DFT results

With r²SCAN, we obtain for Ag5SbS4 (C2/m) (-2% uniaxial strain along [100]) a cell parameter a of 15.72 Å, a length of lattice vector b of 3.951 Å, a c-axis length of 6.631 Å, a mass per unit volume of 6.525 g/cc, an average distance from each atom to its closest neighbor of 2.548 Å and a shortest bond length from S to its first coordination sphere of 2.445 Å. When unstrained Ag5SbS4 (stephanite, Cmc21) is measured, the density is 6.25 g/cm³ (specific gravity of mineral). With EAM (force field), we obtain for Ni2Co3Pd2 (C2/m) an incompressibility of 166 GPa. With GGA-PBEsol, we obtain for Ca5P8 (C2/m) (+2% biaxial strain in the (001) plane) a m_e* of 0.49 m_e. With PBE0, we obtain for CuTa2O6 (P4_2/mnm) (-4.5% uniaxial strain along [110]) (remark: doubtful) a calculated band-gap energy of 3.07 eV. Measurements on unstrained CuTa2O6 (phase not stated) find a band gap of 2.4 eV. Calculations on HfO2 (Pmn2_1) (+1.12% shear strain between [100] and [010]) with TASK (remark: doubtful) yield a m_e* of 1.13 m_e. With PET-OMAD-S (machine-learned potential), we obtain for HfZr2Zn3 (I4/mmm) (I4/mmm order with 67% unlike pairs) an incompressibility of 114 GPa. With HSE, we obtain for CaGa2Bi2 (P6_3/mmc) a V/N of 30.2 Å^3/atom. With HSE12+SOC, we obtain for RuNb3C2N2 (P3m1) (on the lattice of TaNb3C2N2) a calculated band-gap energy of 0.00 eV. Calculations on HfSn2PtS8 (C2/m) with HSE (remark: doubtful: it includes the strain energy of another functional's geometry) yield an E_form of -0.70 eV/atom. Calculations on AlWMo2Co12 (P-6m2) with PET-OMat-S (machine-learned potential) yield an elastic constant C44 of 90.25 GPa, an isotropic Poisson ratio (VRH) of 0.283, an aggregate compressional wave velocity V_P of 5.913 km/s, an aggregate shear-wave velocity V_S of 3.252 km/s and an elastic-constant Debye temperature T_D of 479.2 K. Calculations on C14H16Ag2N6O8 (P-1) with r²SCAN+D3(BJ) yield a V/N of 9.8 Å^3/atom. In experiments on C14H16Ag2N6O8 (P-1), the volume is 9.93 Å³/atom (173 K, diffraction). Calculations on Au4In3Sn3 (P3m1) with r²SCAN yield a cell parameter a of 4.537 Å, a c-axis length of 13.29 Å, a mass per unit volume of 10.43 g/cc and an average distance from each atom to its closest neighbor of 2.822 Å.